First-principles data

formula, space group, case, experimental value, functional, result
ordered Zn0.5Hg0.5I2, P-4m2, -1.2% (001) biaxial strain, -, PBE+D3(BJ), unit cell dimension a 4.207 angstrom; c-axis lattice parameter 12.69 angstrom; crystallographic density D_x 5.720 g/cm3; mean nearest-neighbour (NN) spacing 2.732 angstrom; minimum distance from Zn to its nearest neighbors 2.641 angstrom; distance from zinc to the furthest atom in its first coordination sphere 2.641 angstrom
CoCrI4, Cmmm, at 2 gigapascals, -, PBEsol, unit cell dimension a 8.802 angstrom; unit-cell parameter b 9.058 angstrom; c-axis lattice parameter 4.007 angstrom; crystallographic density D_x 6.430 g/cm3; mean nearest-neighbour (NN) spacing 2.670 angstrom; ⟨d⟩ from the I site to its 3 NNs 2.681 angstrom
GeLi4MgO4, C2/m, -, -, PBEsol, unit cell dimension a 11.35 angstrom; unit-cell parameter b 3.023 angstrom; c-axis lattice parameter 5.601 angstrom; crystallographic density D_x 3.372 g/cm3; mean nearest-neighbour (NN) spacing 1.970 angstrom; β (conventional cell) 104.7 degrees
B4GeZn, Pmmm, -, -, PBEsol, unit cell dimension a 3.042 angstrom; unit-cell parameter b 3.537 angstrom; c-axis lattice parameter 5.290 angstrom; crystallographic density D_x 5.288 g/cm3; mean nearest-neighbour (NN) spacing 1.995 angstrom; minimum distance from Zn to its nearest neighbors 2.488 angstrom
MoReS4, -, free-standing 2D crystal, -, PBE, unit cell dimension a 3.143 angstrom; unit-cell parameter b 5.562 angstrom; mean nearest-neighbour (NN) spacing 2.397 angstrom; thickness excluding van der Waals radii 3.266 angstrom; minimum distance from S to its nearest neighbors 2.382 angstrom; distance from sulfur to the furthest atom in its first coordination sphere 2.465 angstrom
As5GaIn5P, P3m1, -0.75% (0001) biaxial strain, -, PBEsol, unit cell dimension a 4.201 angstrom; c-axis lattice parameter 20.86 angstrom; crystallographic density D_x 5.464 g/cm3; mean nearest-neighbour (NN) spacing 2.559 angstrom; minimum distance from P to its nearest neighbors 2.542 angstrom; distance from phosphorus to the furthest atom in its first coordination sphere 2.564 angstrom
CaLa2O6V, R-3, -, -, PBE+U, unit cell dimension a 5.893 angstrom; c-axis lattice parameter 13.67 angstrom
F2GeO4V2, Pnma, -, "a = 9.336, b = 8.898, c = 4.912 Å (diffraction, on the paper's own axes)", r2SCAN, unit cell dimension a 9.423 angstrom; unit-cell parameter b 8.702 angstrom; c-axis lattice parameter 4.954 angstrom; crystallographic density D_x 4.521 g/cm3; mean nearest-neighbour (NN) spacing 1.842 angstrom; minimum distance from V to its nearest neighbors 1.949 angstrom
PtCo2Ni, P3m1, -1.6% uniaxial strain along [1-100], -, PBEsol, unit cell dimension a 2.569 angstrom; c-axis lattice parameter 8.164 angstrom; crystallographic density D_x 13.08 g/cm3; mean nearest-neighbour (NN) spacing 2.447 angstrom; minimum distance from Ni to its nearest neighbors 2.429 angstrom; distance from nickel to the furthest atom in its first coordination sphere 2.661 angstrom
ordered Sn0.75Si1.25GeC, P3m1, at 10 gigapascals, -, r2SCAN, unit cell dimension a 3.537 angstrom; c-axis lattice parameter 24.05 angstrom; crystallographic density D_x 5.322 g/cm3; mean nearest-neighbour (NN) spacing 2.116 angstrom; minimum distance from C to its nearest neighbors 1.865 angstrom; distance from carbon to the furthest atom in its first coordination sphere 2.166 angstrom
Ti2NbVO8, Pmmm, +2% biaxial strain in the (100) plane, -, PBEsol, unit cell dimension a 2.906 angstrom; unit-cell parameter b 6.663 angstrom; c-axis lattice parameter 6.728 angstrom; crystallographic density D_x 4.685 g/cm3; mean nearest-neighbour (NN) spacing 1.965 angstrom; minimum distance from O to its nearest neighbors 1.948 angstrom
CrN2Zr, P4/mmm, +1.5% (001) biaxial strain, -, PBEsol, unit cell dimension a 3.153 angstrom; c-axis lattice parameter 4.327 angstrom; crystallographic density D_x 6.610 g/cm3; mean nearest-neighbour (NN) spacing 2.164 angstrom; minimum distance from N to its nearest neighbors 2.164 angstrom; distance from nitrogen to the furthest atom in its first coordination sphere 2.229 angstrom
LiSiY, P-62m, -, "a = 7.023, c = 4.212 Å (Fe2P type)", PBEsol, unit cell dimension a 6.938 angstrom; c-axis lattice parameter 4.206 angstrom; crystallographic density D_x 3.521 g/cm3; mean nearest-neighbour (NN) spacing 2.767 angstrom; minimum distance from Si to its nearest neighbors 2.649 angstrom; distance from silicon to the furthest atom in its first coordination sphere 2.971 angstrom
Ga9GdSr4, R-3m, -, -, PBE+U, unit cell dimension a 5.742 angstrom; c-axis lattice parameter 35.09 angstrom
ordered AlSe0.5S0.5, Pmn2_1, -, -, PBE, unit cell dimension a 3.745 angstrom; unit-cell parameter b 9.346 angstrom; c-axis lattice parameter 5.801 angstrom; crystallographic density D_x 2.698 g/cm3; mean nearest-neighbour (NN) spacing 2.384 angstrom; minimum distance from Se to its nearest neighbors 2.450 angstrom
ordered W0.5Mo1.5N, Imm2, -, -, PBE, unit cell dimension a 4.213 angstrom; unit-cell parameter b 4.241 angstrom; c-axis lattice parameter 8.236 angstrom; crystallographic density D_x 11.28 g/cm3; mean nearest-neighbour (NN) spacing 2.121 angstrom; minimum distance from N to its nearest neighbors 2.113 angstrom